First-principles data

Q: What does DFT (PBEsol) give for ZrTi3S8 in P-4m2?
A: The theoretical band gap is 0.00 eV.

Task: estimate the PBE+D3(BJ) result for Sc2Sb2SeTe5 in Cm.
Answer: volume per atom 27.0 A^3/atom

Task: estimate the DFT-LDA result for ordered In0.125Ga0.625Al0.25N in I-4m2.
Answer: theoretical minimum direct energy gap 1.856 eV

Q: What does PET-OMAD-S (machine-learned potential) give for Si8TaTi7 in Pmmm?
A: The volume per atom is 14.3 A^3/atom.

Q: What does PET-OMat-S (machine-learned potential) give for ordered BaAl2As0.5P1.5 in P21 (uniaxial strain ∥ [100]: -0.5%)?
A: The volume per atom is 25.2 A^3/atom.

Q: What does HSE06 hybrid DFT give for ordered PbHf0.5Ti0.5O3 in Fm-3m (remark: doubtful: the step to a band edge, which was taken from another method's bands, may not hold here)?
A: The theoretical minimum direct energy gap is 4.000 eV.

Q: What does DFT (PBEsol) give for NaS2Sn in R-3m?
A: The near-Fermi-level density of states (DOS, window half-width ≈ 0.4 eV) is 0.437 states/eV per atom.

Task: estimate the rSCAN result for B6N5P in R32 (remark: doubtful: it includes the strain energy of another functional's geometry).
Answer: formation energy per atom -0.89 eV per atom

Q: What does DFT (PBE) give for CuGaW2O8 in P2 (-3% biaxial strain in the (001) plane)?
A: The longest O bond length in the first coordination shell is 2.140 Å and the strain perpendicular to the (001) plane is 2.533 %.

Task: estimate the HSE06@PBE result for ordered In0.6Al0.2Ga0.2As in Cm (under uniaxial strain of +1% in the [010] direction, other dimensions fixed).
Answer: theoretical minimum direct energy gap 0.767 eV

Task: estimate the rigid-ion Morse (force field) result for MgO6Zn5 in R3 ((0001)-plane biaxial strain: -2%).
Answer: volume per atom 11.5 A^3/atom

Q: What does DFT (PBEsol) give for C2NbY in R-3m?
A: The lattice constant a is 3.278 Å, the lattice constant c is 16.63 Å, the density is 6.627 g/cm³ and the mean nearest-neighbor separation is 2.299 Å.

Q: What does HSE06 hybrid DFT give for O2Ti-II in Pbcn ((010)-plane biaxial strain: +2.4%)?
A: The theoretical minimum direct energy gap is 3.916 eV.
Experiment gives unstrained O2Ti (anatase, I41/amd) a smallest direct gap of 3.98 eV (experiment quoted from earlier work).

Task: estimate the DFT (PBE) result for PbSn2 in P2 (remark: doubtful).
Answer: near-Fermi-level density of states (DOS, window half-width ≈ 0.4 eV) 0.474 states/eV per atom

Task: estimate the SCAN result for ordered Cs0.5K0.5Cl in Cmcm (at the lattice parameters of CsAgCl2).
Answer: mh* (harmonic average over directions) 1.915 mₑ

Task: estimate the WC result for ideal β-cristobalite GeO2.
Answer: volume per atom 20.9 A^3/atom
Experimentally, GeO2 (P42/mnm) has a volume of 9.26 Å³/atom (diffraction).

Task: estimate the MACE-MPA-0 (machine-learned potential) result for Al6CuIr in P-6m2.
Answer: c11 127.2 GPa, c12 159.7 GPa, c13 55.00 GPa, c33 230.6 GPa and c44 23.52 GPa

Q: What does DFT (PBEsol) give for HfZn3 in I4/mmm?
A: The near-Fermi-level density of states (DOS, window half-width ≈ 0.2 eV) is 0.323 states/eV per atom.

Task: estimate the DFT (PBE) result for SeTe2Zn3 in Imm2.
Answer: density 5.347 g/cm³, mean nearest-neighbor separation 2.554 Å, lattice constant a 4.274 Å, lattice parameter b 12.80 Å, lattice constant c 6.019 Å and mean bond length between the Zn site and its 4 nearest neighbours 2.614 Å

Q: What does PET-MAD-S 1.6 (machine-learned potential) give for MoP in Fm-3m?
A: The relative energy E_rel vs. the WC-type polymorph is 708.8 meV per atom.

Task: estimate the DFT (PBE) result for C3NbTa2 in Immm.
Answer: lattice constant a 3.168 Å, lattice parameter b 4.480 Å, lattice constant c 9.506 Å, density 12.08 g/cm³ and mean nearest-neighbor separation 2.234 Å

Q: What does GFN1-xTB (tight binding) give for ordered GaP0.8As0.2 in Imm2?
A: The lowest optical phonon frequency at Γ (imaginary shown as negative) is 63.69 cm-1.

Q: What does MACE-MPA-0 (machine-learned potential) give for Al5NP4 in R3m?
A: The volume per atom is 18.6 A^3/atom.

Q: What does GLLB-SC give for CO2 in C2/c?
A: The mh* (harmonic average over directions) is 2.044 mₑ.

Task: estimate the r2SCAN+SOC result for B1 BiY.
Answer: volume per atom 31.5 A^3/atom

Task: estimate the DFT (PBE) result for SrPt2As2 in P4/nmm (remark: doubtful).
Answer: near-Fermi-level density of states (DOS, window half-width ≈ 0.2 eV) 0.624 states/eV per atom

Task: estimate the GW (G0W0@PBE) result for beta-CSi ((001)-plane biaxial strain: -3%).
Answer: theoretical band gap 1.94 eV
Experimentally, unstrained CSi (β, sphalerite, F-43m) has a band gap of 2.3 eV (298 K).

Task: estimate the DFT-LDA result for ordered Ge0.625Si0.375 in Pmm2.
Answer: theoretical band gap 0.51 eV

Task: estimate the DFT (PBE) result for MgSeO in R3.
Answer: formation energy per atom -1.31 eV per atom

Task: estimate the PET-OMat-S (machine-learned potential) result for Al2NP in R3m (-0.8% uniaxial strain along [1-100]) (remark: without LO-TO splitting).
Answer: maximum zone-center phonon frequency (no LO-TO splitting) 635 cm-1

Q: What does DFT (PBEsol) give for GeTlZn in P63mc (at the lattice parameters of LiTlGe)?
A: The near-Fermi-level density of states (DOS, window half-width ≈ 0.2 eV) is 0.415 states/eV per atom.

Task: estimate the DFT (PBEsol) result for AsMgNa in P4/nmm (uniaxial strain ∥ [100]: -0.5%) (remark: doubtful).
Answer: average high-frequency dielectric constant 8.227 and long-wavelength refractive index n∞ averaged over polarisation directions 2.868